First-principles data

When Cr3C2 (Pnma) is measured, a = 5.553 Å (on the paper's own axes). Within PBE+D3, Cr3C2 (space group Pnma) is found to have a lattice parameter along the a axis of 5.434 Å, a b of 2.769 Å and a c lattice constant of 11.373 Å. Experimentally, BaFe2Se3 (Pnma) has a volume of 24.50 Å³/atom (5 K, diffraction). Within r²SCAN0, BaFe2Se3 (space group Pnma) is found to have a volume per atom of 27.1 Å³/atom.